Simulation summary

We ran EAM (force field) on Fe in Fm3̄m and found that its G_VRH is 41.08 GPa, its E_Hill is 110.3 GPa and its energy relative to the body-centred cubic (bcc) structure is 98.73 meV/atom. When Fe (bcc, Im-3m) is measured, the shear modulus is 81 GPa. When Fe (α, Im-3m) is measured, the Young's modulus is 210 GPa (293 K).
We ran PBE on sphalerite ZnTe and found that its G_VRH is 22.82 GPa, its E_Hill is 58.35 GPa, its elastic tensor component C11 is 63.89 GPa, its elastic tensor component C12 is 33.87 GPa and its elastic tensor component C44 is 30.23 GPa. In experiments on ZnTe (F-43m), the shear modulus is 23.5 GPa, the Young's modulus is 61 GPa (literature aggregate value), the C11 is 71.34 GPa (cubic, single crystal, 298 K, constant E), the C12 is 40.7 GPa (cubic) and the C44 is 31.15 GPa (cubic, single crystal, 298 K).
We ran PBEsol on FeTiSr₂O₆ in Fm3̄m (at the lattice parameters of Sr₂RuFeO₆) (remark: doubtful) and found that its G_VRH is 101.1 GPa, its E_Hill is 248.8 GPa, its elastic tensor component C11 is 275.9 GPa, its elastic tensor component C12 is 92.65 GPa, its elastic tensor component C44 is 108.0 GPa and its isotropic Poisson ratio (VRH) is 0.230.
When VTi₃O₆ in R3 is calculated with MACE-MPA-0 (machine-learned potential), the G_VRH is 57.42 GPa, the E_Hill is 157.6 GPa, the elastic tensor component C11 is 275.8 GPa, the elastic tensor component C12 is 167.5 GPa, the elastic tensor component C13 is 173.0 GPa and the elastic tensor component C33 is 278.7 GPa.
We ran optB88-vdW on zinc-blende GaSb and found that its G_VRH is 27.79 GPa, its E_Hill is 68.58 GPa, its elastic tensor component C11 is 69.27 GPa, its elastic tensor component C12 is 29.75 GPa, its elastic tensor component C44 is 34.93 GPa and its isotropic Poisson ratio (VRH) is 0.234. In experiments on it, the shear modulus is 34.2 GPa (isotropic average of measured elastic constants), the Young's modulus is 85 GPa (polycrystal, 298 K), the C11 is 88.5 GPa (ZnS type, single crystal, adiabatic), the C12 is 40.33 GPa (298 K, ultrasonic wave velocities), the C44 is 43.3 GPa (zincblende, single crystal) and the Poisson's ratio is 0.248 (isotropic average of measured elastic constants).
We ran SevenNet-l3i5 (machine-learned potential) on ZnHgS₂ in P3m1 and found that its G_VRH is 18.78 GPa, its E_Hill is 50.74 GPa, its elastic tensor component C11 is 77.39 GPa, its elastic tensor component C12 is 45.64 GPa, its elastic tensor component C13 is 39.26 GPa and its elastic tensor component C33 is 109.8 GPa.
When zinc-blende SnGe is calculated with PBEsol, the G_VRH is 29.74 GPa, the E_Hill is 75.04 GPa, the elastic tensor component C11 is 81.23 GPa, the elastic tensor component C12 is 38.11 GPa and the elastic tensor component C44 is 36.89 GPa.
We ran MACE-MPA-0 (machine-learned potential) on Ni₄GeSi₃ in R3 and found that its G_VRH is 55.22 GPa, its E_Hill is 149.8 GPa, its elastic tensor component C11 is 264.9 GPa, its elastic tensor component C12 is 131.7 GPa, its elastic tensor component C13 is 137.2 GPa and its elastic tensor component C33 is 230.1 GPa.
We ran LDA on orthorhombic GeSe and found that its G_VRH is 24.91 GPa, its E_Hill is 61.96 GPa and its isotropic Poisson ratio (VRH) is 0.243.
When NbLaBa₂O₆ in C2/m is calculated with PBE+D3(BJ), the G_VRH is 42.77 GPa, the E_Hill is 115.1 GPa, the isotropic Poisson ratio (VRH) is 0.345, the longitudinal sound velocity v_l (polycrystalline) is 5.397 km s⁻¹ and the polycrystalline transverse sound velocity is 2.624 km s⁻¹.
We ran MACE-MPA-0+D3(BJ) (machine-learned potential) on AlBNAs in P6̄m2 (remark: doubtful: it relaxed to a cell whose proportions differ from the given one's by over 8%) and found that its G_VRH is 41.88 GPa, its E_Hill is 114.0 GPa, its elastic tensor component C11 is 364.1 GPa, its elastic tensor component C12 is 189.0 GPa, its elastic tensor component C13 is 72.86 GPa and its elastic tensor component C33 is 111.7 GPa.
When Ni₂MnMo in Pmmm is calculated with MACE-MPA-0 (machine-learned potential) (remark: not the ground state), the G_VRH is 87.31 GPa, the E_Hill is 224.1 GPa, the highest Γ-point phonon frequency of the simulation cell is 238.7 cm^-1, the isotropic Poisson ratio (VRH) is 0.283, the longitudinal sound velocity v_l (polycrystalline) is 5.682 km s⁻¹ and the polycrystalline transverse sound velocity is 3.125 km s⁻¹.